Benchmark for Mn3GaC (Pm-3m)

Volume: calculated: r2SCAN+rVV10 12.43 Å³/atom; HISS 14.56 Å³/atom; PET-OMat-S (machine-learned potential) 11 Å³/atom; hybrid DFT (HSE06) 14.33 Å³/atom; DFT (PBEsol) 10.63 Å³/atom; DFT (r2SCAN) 12.59 Å³/atom | lab: 11.83 Å³/atom (diffraction)
Net moment: calculated: HISS 2.408 μB/atom; r2SCAN+rVV10 0 μB/atom; DFT (PBEsol) 0.765 μB/atom; DFT (r2SCAN) 0 μB/atom; hybrid DFT (HSE06) 2.384 μB/atom; DFT (LDA) 1.134 μB/atom | lab: 0.6622 μB (saturation moment per atom, powder, in a saturating field, 4.2 K, high-field magnetisation); 0.852 μB (saturation moment per atom, cubic perovskite, ferromagnetic cubic phase)
Lattice constant a: calculated: DFT (r2SCAN) 3.973 Å | lab: 3.896 Å (cubic antiperovskite, powder, 291 K, crystallographic study); 3.898 Å (cubic perovskite, X-ray diffraction)